Simulation summary

Calculations on BiNi₃Mg₂ [P3̄m1] with r2SCAN yield a heat of formation of 0.0 eV atom⁻¹.
With r2SCAN, we obtain for TiSi2 [P6422] a heat of formation of -0.5 eV atom⁻¹. Experimentally, TiSi2 (Fddd) has a formation enthalpy of -170.9 kJ/mol, or -0.5904 eV/atom (powder, high-temperature calorimetry).
With HSE06, we obtain for AlNaSe₂ [I4/mcm] a heat of formation of -1.2 eV atom⁻¹.
Calculations on VOBr [Pmmn] with r2SCAN+U+rVV10 yield a heat of formation of -1.9 eV atom⁻¹.
With PBE, we obtain for La₂CaO₄ [R3̄m] a heat of formation of -3.2 eV atom⁻¹.
With r2SCAN, we obtain for Hg₃Na₄F₁₃ [P1̄] a heat of formation of -2.0 eV atom⁻¹.
With PBE, we obtain for Nb₂Tb₃B₁₀ [P6/mmm] a heat of formation of -0.7 eV atom⁻¹.
With r2SCAN, we obtain for Ga₂Co₄VZr [P4/mmm] a heat of formation of -0.4 eV atom⁻¹.
With r2SCAN, we obtain for Li3LuF6 [Cmc21] a heat of formation of -3.6 eV atom⁻¹.
With r2SCAN, we obtain for monazite NdPO₄ a heat of formation of -3.3 eV atom⁻¹. In the lab, NdPO4 (P21/c) shows a formation enthalpy of -3.394 eV/atom (monazite, powder, 298.15 K, high temperature drop solution calorimetry).
Calculations on SrCrO3 [P1] with r2SCAN+U yield a heat of formation of -2.6 eV atom⁻¹.
With r2SCAN, we obtain for BiYTe₃ [R3̄m] a heat of formation of -0.9 eV atom⁻¹.